DFT results

We ran DFT-PBEsol on Ca3Se2Te in P-3m1 (at 1 GPa) (remark: without LO-TO splitting) and found that its highest-frequency Γ mode without LO–TO splitting is 250 1/cm.
When Mg2HfTiN4 in P2/m (+1.5% uniaxial strain along [001], other dimensions held) is calculated with hybrid DFT (HSE06), the calculated direct gap E_g,dir is 1.651 eV, the strain-induced change in total energy is 3.357 meV atom⁻¹ and the uniaxial stress (tension positive) is 7.251 GPa.
We ran DFT-PBEsol on ordered Mg0.5Zn0.5S0.5Se0.5 in Pmm2, orthorhombic (under an applied pressure of 0.5 GPa) and found that its lowest zone-centre optic mode frequency (negative when imaginary) is 73.80 1/cm, its average lattice thermal conductivity at 300 K is 13.42 W/(m·K) and its isotropic average of the lattice thermal conductivity tensor at 300 K in the absence of isotopic disorder is 14.12 W/(m·K).
When Nb2Se5 in C2/c, monoclinic is calculated with vdW-DF3-opt1, the atomic volume is 23 Å3/atom.
We ran DFT-PBEsol on LuGeNO2 in Imma, orthorhombic (same cell size and shape as LaGeNO2) (remark: without LO-TO splitting) and found that its highest-frequency Γ mode without LO–TO splitting is 641 1/cm.
We ran BEEF-vdW on Hf2WPd in P4/mmm and found that its formation energy per atom is -0.3 eV per atom.
We ran hybrid DFT (HSE06) on TaRuAgCu in Pmmm and found that its D(E) averaged from about 0.2 eV below to about 0.2 eV above E_F is 0.573 states/eV per atom and its mean carrier speed at the Fermi energy is 4.030 10⁵ m/s.
We ran rVV10 on Pb2BiNbO6 in R3 and found that its atomic volume is 16 Å3/atom.
When ordered In0.5Ga0.5Te in I4/mcm, tetragonal (uniaxially strained by -1% along [100]) is calculated with BEEF-vdW, the strain-induced change in total energy is 0.271 meV atom⁻¹ and the uniaxial stress (tension positive) is -0.237 GPa.
When antifluorite lithium oxide (-1.5% biaxial strain parallel to (110)) is calculated with hybrid DFT (HSE06), the calculated band-gap energy is 6.6 eV. Measurements on unstrained Li2O (Fm-3m) find an optical gap of 6.6 eV (optical absorption).
When Lu2S in P63mc, hexagonal is calculated with DFT-PBEsol, the calculated band-gap energy is 0.0 eV.
We ran DFT-PBEsol on PtIr in R-3m, rhombohedral (same cell size and shape as IrRh) and found that its electron-phonon resistivity at 300 K is 6 μΩ-cm.
We ran DFT-PBEsol on ZnRhIr2 in Pmm2, orthorhombic and found that its lowest zone-centre optic mode frequency (negative when imaginary) is 121.1 1/cm, its electron-phonon coupling strength λ is 0.335 and its electronic mean free path at T = 300 K is 5.931 nm.
When Zr2N in R-3m, rhombohedral is calculated with DFT-PBEsol, the bulk modulus B_0 is 156 GPa.
We ran hybrid DFT (HSE06) on Al2Ta in Cmcm, orthorhombic and found that its calculated band-gap energy is 0.0 eV.
We ran r²SCAN+D3(BJ) on ordered Zr0.5Ti0.5SnSSe3 in Cm, monoclinic and found that its formation energy per atom is -1.0 eV per atom.
When KHCl2 in R-3m, rhombohedral is calculated with DFT (r2SCAN), the calculated direct gap E_g,dir is 6.134 eV.
We ran hybrid DFT (HSE06) on ordered K1.5Rb0.5AgBi in Pm, monoclinic and found that its calculated direct gap E_g,dir is 1.406 eV.
When NbNa7O6 in R3, rhombohedral is calculated with r²SCAN+D3(BJ)-ATM (remark: without LO-TO splitting), the highest-frequency Γ mode without LO–TO splitting is 666 1/cm.
When ordered GaP0.25As0.25Sb0.5 in Pmm2, orthorhombic (under uniaxial strain of +1.5% in the [010] direction, other dimensions fixed) is calculated with hybrid DFT (HSE06), the calculated direct gap E_g,dir is 0.583 eV, the strain-induced change in total energy is 2.179 meV atom⁻¹ and the uniaxial stress (tension positive) is 1.827 GPa.
When ordered Ta0.75Nb0.25Al in Pm, monoclinic is calculated with DFT-PBEsol, the atomic volume is 16 Å3/atom.
When PdAu2 in I4/mmm, tetragonal is calculated with LDA (VWN)+SOC, the D(E) averaged from about 0.2 eV below to about 0.2 eV above E_F is 0.314 states/eV per atom and the mean carrier speed at the Fermi energy is 8.737 10⁵ m/s.
When ordered MgS0.5Se0.5 in P-4m2, tetragonal is calculated with DFT-PBEsol, the calculated band-gap energy is 0.6 eV.
We ran optB86b-vdW+SOC on Ni4N in Pm-3m (-2.4% biaxial strain in the (001) plane) and found that its D(E) averaged from about 0.2 eV below to about 0.2 eV above E_F is 1.559 states/eV per atom, its largest on-site spin moment is 0.586 μ_B and its largest magnitude of the atomic orbital moment μ_L is 0.082 μ_B.